DFT results

Calculations on PtNiMg$_4$S$_8$ (C2/m) (uniaxial strain ε = +1.6% along [100]) with GGA-PBEsol yield an average volume per atom of 19.2 Å3/atom. Experimentally, COS (R3m) has a refractive index of 1.574 (film, at 670 nm, 50 K, two-angle laser interferometry). Calculations on COS (R3m) with G0W0+BSE yield a binding energy E$_{bind}$ of the lowest momentum-direct exciton of 4.376 eV, a lowest optically allowed excitonic transition energy of 7.782 eV and a n at 589 nm including e–h interaction of 1.561.